Simulation summary

When a neutral C-site vacancy (next to 2 Ge and 1 Sn) in a sheet of SnGeC2 (32-atom host supercell) is calculated with DFT-PBEsol, the conduction band minimum below the vacuum level is 4.00 eV. We ran HSE06@PBE on the (001) face of SnSi2O6 (C2/c, No. 15) (10.2 Å thick film) and found that its conduction band minimum below the vacuum level is 5.62 eV. We ran DFT-PBE on a 2D form of MgSbS3 and found that its conduction band minimum below the vacuum level is 4.88 eV. We ran DFT-PBE on the (11-20) face of AlInZnS4 (R3m, No. 160) (5.9 Å thick film) (remark: doubtful: the cells may differ in a second way, such as a distortion that only some of them made, so their differences needn't come from the stated change) and found that its conduction band minimum below the vacuum level is 4.59 eV. When a 2D form of AlInSe2 is calculated with HSE06@PBE (remark: doubtful), the conduction band minimum below the vacuum level is 4.10 eV. We ran DFT-PBEsol on the (100) face of Pb4S2SeTe (C2/m, No. 12) (7.0 Å thick film) and found that its conduction band minimum below the vacuum level is 4.85 eV. When the (001) face of ZrGeO4 (I4_1/a, No. 88) (10.5 Å thick film) is calculated with DFT-PBE, the conduction band minimum below the vacuum level is 3.63 eV. We ran HSE06@PBE on Si substituting for N in a sheet of BN (1 in 16) (remark: doubtful) and found that its conduction band minimum below the vacuum level is 4.04 eV. We ran HSE06+D3(BJ) on the (110) surface of 3C-SiC (F-43m) (12.3 Å film, hydrogen-capped) and found that its conduction band minimum below the vacuum level is 2.98 eV. When the (11-20) face of CuPt-ordered AlGaAs2 (6.1 Å thick film) is calculated with DFT-r2SCAN, the conduction band minimum below the vacuum level is 4.86 eV. When the (001) face of Sc2YN3 (Cmcm, No. 63) (7.0 Å thick film) is calculated with DFT-r2SCAN, the conduction band minimum below the vacuum level is 2.64 eV. When the (110) surface of zinc-blende InP (F-43m) (12.6 Å film) is calculated with DFT-PBE, the conduction band minimum below the vacuum level is 4.18 eV. In experiments on the (110) surface of InP (F-43m), the electron affinity is 4.4 eV ((110) face, derived from the photoelectric threshold). When the (110) face of zincblende CdO (5.4 Å thick film) is calculated with PBE+D3, the conduction band minimum below the vacuum level is 4.58 eV. We ran DFT (LDA) on the (111) surface of diamond-cubic Ge (Fd-3m) (16.4 Å film, hydrogen-capped) and found that its conduction band minimum below the vacuum level is 3.43 eV. We ran rev-vdW-DF2 on the (11-20) face of HfSiC2 (R3m, No. 160) (9.9 Å thick film) and found that its conduction band minimum below the vacuum level is 3.14 eV. We ran HSE06@PBE on the (010) face of GaInN2 (Cm, No. 8) (15.1 Å thick film) and found that its conduction band minimum below the vacuum level is 4.47 eV. We ran vdW-DF-cx on the (11-20) face of Ga3P2As (P3m1, No. 156) (7.9 Å thick film) and found that its conduction band minimum below the vacuum level is 3.94 eV. When a 2D form of ZrHfS6 is calculated with DFT-PBE, the conduction band minimum below the vacuum level is 4.85 eV. When the (10-10) face of wurtzite InSb (4.0 Å thick film) is calculated with LAK, the conduction band minimum below the vacuum level is 3.58 eV. Measurements on InSb (zincblende, F-43m) find an electron affinity of 4.6 eV (300 K). We ran r2SCAN+rVV10 on a (110) film of PbSe (about 13 Å thick, with Cd for the outermost Pb) and found that its conduction band minimum below the vacuum level is 4.76 eV. We ran vdW-DF on a sheet of orthorhombic GeS (Pnma) (4 layers) and found that its conduction band minimum below the vacuum level is 3.58 eV. In experiments on GeS (Pnma), the electron affinity is 4.11 eV (photoemission ionisation energy minus band gap). We ran MS2 on a 2D form of orthorhombic SnSe (Pnma, No. 62) (thickness of 3 layers) and found that its conduction band minimum below the vacuum level is 3.65 eV. Experiment gives SnSe (orthorhombic (GeS-type, Pnma)) an electron affinity of 4.03 eV ((100) face, photoemission plus optical absorption). When the (100) surface of Sr2ScVO6 (I4/m) (11.1 Å film) is calculated with DFT (LDA), the conduction band minimum below the vacuum level is 4.44 eV. When a 2D form of W2Se3S (Cm, No. 8) (thickness of 2 layers) is calculated with optB88-vdW (remark: doubtful), the conduction band minimum below the vacuum level is 3.65 eV. When a 2D form of rhombohedral Sb2Se3 (R-3m, No. 166) (thickness of 2 layers) is calculated with r2SCAN+D3(BJ), the conduction band minimum below the vacuum level is 4.85 eV. Measurements on Sb2Se3 (Pnma) find an electron affinity of 4.15 eV. When the (010) face of InI (Cmcm, No. 63) (12.4 Å thick film) is calculated with DFT-r2SCAN, the conduction band minimum below the vacuum level is 3.00 eV. We ran DFT-PBE on the (001) face of AlPO4 (P2_1, No. 4) (13.5 Å thick film) and found that its conduction band minimum below the vacuum level is 3.30 eV. When the (100) face of MnLiPO4 (I-4, No. 82) (9.7 Å thick film) is calculated with DFT (LDA), the conduction band minimum below the vacuum level is 4.40 eV. When the (110) face of zincblende SiGe (5.9 Å thick hydrogen-passivated film) is calculated with DFT-PBEsol, the conduction band minimum below the vacuum level is 3.23 eV. We ran DFT-r2SCAN on a sheet of alpha-MoO3 (Pnma) (2 layers) and found that its conduction band minimum below the vacuum level is 6.87 eV. Measurements on MoO3 (Pnma) find an electron affinity of 6.4 eV. We ran DFT-r2SCAN on the (10-11) surface of hexagonal La2O3 (P-3m1) (11.8 Å film) and found that its conduction band minimum below the vacuum level is 0.84 eV. Measurements on La2O3 (P-3m1) find an electron affinity of 1.9 eV. When the (311) surface of cubic SrF2 (Fm-3m) (13.9 Å film) is calculated with LAK (remark: doubtful: the cell's symmetry or starting geometry may have kept it from a lower structure), the conduction band minimum below the vacuum level is 1.20 eV.